Computed values

crystal & symmetry & case & theory & remark & result & measured \\
\hline
Pb₄SnTe₅ & #166 & (112̄0) face, 6.8 Å film & DFT-r2SCAN & - & mean nearest-neighbour distance 3.084 Å; film thickness (nucleus to nucleus) 4.531 Å; shortest interatomic distance d_min 3.009 Å & - \\
C54 TiSi2 & Fddd & (100) surface, 3.6 Å film & PET-OMAD-S (machine-learned potential) & - & specific surface energy 2.15 J m-2 & - \\
ordered Hf₀.₅Zr₀.₅N & #123 & (110) face, 11.3 Å film & PW91 & doubtful: it includes the strain energy of another functional's geometry & specific surface energy 1.36 J m-2 & - \\
Pd2TeSe3 & P21 & neutral Pd-on-Te antisite, 24-atom cell & SCAN & - & calculated maximum gap around the Fermi energy 0.326 eV; calculated HOMO-LUMO energy gap ΔEHL 0.326 eV & - \\
HfWTi₂O₈ & #25 & - & DFT-PBEsol & - & mean density of states in a window of roughly ±0.4 eV centred on EF 0.139 states/eV per atom & - \\
InAlPSb & #1 & Fe-for-Al substitution (site 3 of 3), 1 in 6 & DFT-PBE & doubtful & ΔE_sub 1.66 eV & - \\
B2 TiRu & #221 & (110) face, 10.9 Å film & DFT-PBEsol & - & E_vac − EF 4.58 eV & - \\
palladium & - & (110) face, 6.8 Å film & EAM (force field) & - & specific surface energy 1.48 J m-2 & Pd (fcc, Fm-3m): mean surface energy 2.1 J/m² \\
cubic perovskite lithium barium fluoride & - & - & LAK & - & calculated maximum gap around the Fermi energy 7.469 eV; calculated HOMO-LUMO energy gap ΔEHL 7.469 eV & optical gap 10.08 eV (single crystal, VUV absorption edge) \\
alpha-tin monosulfide & #62 & (010) face, 6.0 Å film & PET-OMat-S (machine-learned potential) & - & specific surface energy 0.41 J m-2 & - \\
ordered Mg₀.₅Zn₀.₅O & #160 & (112̄0) face, 4.9 Å film & DFT-PBEsol & - & EA 3.44 eV & - \\
CdBiO₂Cl & - & neutral Bi vacancy in a sheet, 20-atom cell & RPBE+D3 & - & total magnetization of the cell 1 μB; largest on-site spin moment 0.167 μB & - \\
TiNiSi2 & Pmmn & (001) surface, 4.8 Å film & DFT-PBEsol & - & mean density of states in a window of roughly ±0.2 eV centred on EF 0.580 states/eV per atom & - \\
BaFe₂PAs & #107 & (100) face, 3.8 Å film & DFT-PBEsol & - & net spin moment 0.78 μ_B/atom & - \\
LiAgTaNbTe6 & Cm & - & DFT (LDA) & - & calculated Eg 0.00 eV & - \\
MnP-type palladium monosilicide & - & - & DFT-PBE & - & volume per atom 15.1 A^3/atom & volume 14.65 Å³/atom (diffraction) \\